## NaBaInAs2 [I-4m2, no. 119]
r²SCAN+rVV10 results
theoretical energy band gap: 0.15 eV

## CsMnF4 [P4/n, no. 85]
r²SCAN+rVV10 results
compression modulus: 46 GPa
expt.: bulk modulus 25 GPa (powder, 295 K, energy-dispersive X-ray diffraction under pressure)